DFT results

| Formula | Symmetry | expt. | Method | Atomic volume [Å³/atom] |
|---|---|---|---|---|
| cubic TiMnSr2O6 | No. 225 | - | DFT (PBE) | 11.6 |
| orthorhombic perovskite AlScO3 | - | volume = 9.30 Å³/atom (diffraction) | r2SCANh | 9.2 |
| triclinic FeCo2Ba3O8 | No. 1 | - | r2SCAN+U | 14.3 |
| NaPF6 | Fm-3m | volume = 13.79 Å³/atom (diffraction) | r2SCAN meta-GGA | 14.6 |
| tetragonal SnIr2LaGe | No. 129 | - | r2SCAN meta-GGA | 20.1 |
| monoclinic Ba2SiTeS3 | No. 11 | - | HSEsol | 29.2 |
| tetragonal Mo3Mg4O13 | No. 121 | - | DFT (PBE) | 16.3 |
| Tl3PS4 | P63 | Tl3PS4 (Pnma): volume = 26.53 Å³/atom (diffraction) | r2SCAN meta-GGA | 30.1 |
| RaNbF6 | R-3m | - | r2SCAN meta-GGA | 16.0 |
| orthorhombic Mn3Ba4O9 | No. 44 | - | r2SCAN meta-GGA | 14.8 |
| rhombohedral LiF3 | No. 166 | - | DFT (PBE) | 11.8 |
| Na3Tm5Ag2Te10 | P-3m1 | - | HSEsol | 28.9 |